Simulation summary

[r2SCAN] Ni₃Rh₃Ir₂ [C2/m, No. 12]: resistivity × MFP, worst axis = 8.27 ×10⁻¹⁶ Ω m², spin polarisation of the current = -28 %
[r2SCAN] Cs2CaTa6Cl18 [R-3]: in-plane electron effective mass m*_ab = 11 m_e, c-axis electron effective mass = 16 m_e
[r2SCAN + spin-orbit coupling] C₄H₁₀BN₃ [P2₁/c, No. 14]: r2SCAN gap with SOC = 5.15 eV
[r2SCAN+U] CsInPu₂Cl₈ [P2/m, No. 10]: abs(C_Q) for In = 77.9 MHz, highest zero-field quadrupole resonance frequency of the In nuclei = 11.9 MHz
[r2SCAN+rVV10] C₁₂H₈N₂O₄Zn [Fdd2, No. 43]: bulk modulus B = 16 GPa
[r2SCAN] BiZrO₄ [P1̄, No. 2]: average atomic basin volume of bismuth from Bader analysis = 14.9 Å3, average atomic basin volume of zirconium from Bader analysis = 10.3 Å3, average atomic basin volume of oxygen from Bader analysis = 13.6 Å3
[r2SCAN] CoS [P4/m]: splitting between the top valence band and the next same-spin band = 0.00 eV
[r2SCAN+U] Na₄TlCu₃F₁₂ [Im3̄, No. 204]: principal EFG component V_zz at the Na site = 0.71 ×10²¹ V/m², sodium electric field gradient (EFG) asymmetry parameter = 0.00, abs(C_Q) for Na = 1.77 MHz, highest zero-field quadrupole resonance frequency of the Na nuclei = 0.887 MHz, principal EFG component V_zz at the Tl site = 0.00 ×10²¹ V/m², principal EFG component V_zz at the Cu site = -16.3 ×10²¹ V/m²
[r2SCAN] Rb₄PbU₃O₁₂ [Im3̄m, No. 229]: atomic volume = 17 Å³ per atom
[r2SCAN+rVV10] C₁₀H₁₈N₈S₂ [C2/c, No. 15]: S 3p orbital occupancy per atom = 3.9, centroid of the occupied S 3p PDOS (E_VBM = 0) = -2.71 eV
[r2SCAN+U] SrV₃(BO₃)₄ [P1, No. 1]: principal EFG component V_zz at the Sr site = -3.82 ×10²¹ V/m², strontium electric field gradient (EFG) asymmetry parameter = 0.36, abs(C_Q) for Sr = 28.2 MHz, highest zero-field quadrupole resonance frequency of the Sr nuclei = 4.64 MHz
[r2SCAN] BaAu₆Si₂ [P4/mmm, No. 123]: spectral extent of optical hyperbolicity = 0.00 eV, mean imaginary dielectric constant ε₂ due to interband transitions at wavelengths of 800 to 2500 nm = 33
[r2SCAN] La₂Rh₄AuGe₃ [P4̄m2, No. 115]: imaginary part of the interband dielectric function at 3 eV = 13, imaginary part of the interband dielectric function at 5 eV = 7.9
[HSE06] CuPd₂F₁₁ [Ibam, No. 72]: highest Cu on-site moment magnitude within atom-centered spheres = 0.78 μ_B, highest Pd on-site moment magnitude within atom-centered spheres = 0.16 μ_B, highest F on-site moment magnitude within atom-centered spheres = 0.12 μ_B
[r2SCAN] Na₂RuO₃ [C2/m, No. 12]: a-axis hole effective mass = 3.2 m_e, m_h* along b = 35 m_e
[HSE06] CuGaI₂Br₂ [C2, No. 5]: computed smallest direct gap = 3.12 eV, computed E_gap with SO coupling = 2.97 eV, computed direct band gap with SOC = 2.97 eV
[r2SCAN+U] LiBiCu2O4 [P4/nmm]: abs(C_Q) for Bi = 513 MHz, highest zero-field quadrupole resonance frequency of the Bi nuclei = 85.4 MHz, principal EFG component V_zz at the Cu site = -4.91 ×10²¹ V/m², copper electric field gradient (EFG) asymmetry parameter = 0.33, abs(C_Q) for Cu = 26.1 MHz, highest zero-field quadrupole resonance frequency of the Cu nuclei = 13.3 MHz
[r2SCAN] FrNpBr₆ [R3̄m, No. 166], 237Np Mössbauer spectroscopy: δ(Np) relative to NpAl₂ = -18 mm/s
[r2SCAN] La2CoRuSi2 [P-4m2]: Fermi-level DOS projected onto La 5d orbitals (per eV per La atom) = 0.56, Fermi-level DOS projected onto La 4f orbitals (per eV per La atom) = 0.051, Fermi-level DOS projected onto Co 3d orbitals (per eV per Co atom) = 0.22, Fermi-level DOS projected onto Ru 4d orbitals (per eV per Ru atom) = 0.26, Fermi-level DOS projected onto Si 3p orbitals (per eV per Si atom) = 0.17
[r2SCAN] NaSi₂O₄(OH)·H₂O [Fdd2, No. 43]: ΔE_hull = 0.0 meV per atom, crystal binding energy relative to isolated atoms = 5.05 eV/atom, D_calc = 2.29 g/cm^3 [measured: density 2.264 g/cm³ (grumantite, from X-ray cell)]
[r2SCAN] Mg₃AuZn₈ [R3m, No. 160]: computed VBM–CBM gap = 0.0 eV
[r2SCAN+rVV10] La₆OsCl₁₀ [P1̄, No. 2]: E_form = -2.3 eV/atom
[r2SCAN shifted to the HSE06 gap] KCuPu2S4 [Cmcm]: computed absorption onset relative to the band gap = 0.03 eV, energy at which direct absorption first reaches 10 per micrometre = 1.60 eV, α_direct at λ = 589 nm = 11 per μm, ideal solar conversion efficiency of a 0.5 micron thick PV cell without phonon-assisted absorption = 31.8 %
[r2SCAN+rVV10] C₁₀H₆Te₂ [P1̄, No. 2]: atomic volume = 12 Å³ per atom [measured: volume 13.11 Å³/atom (298 K, diffraction)]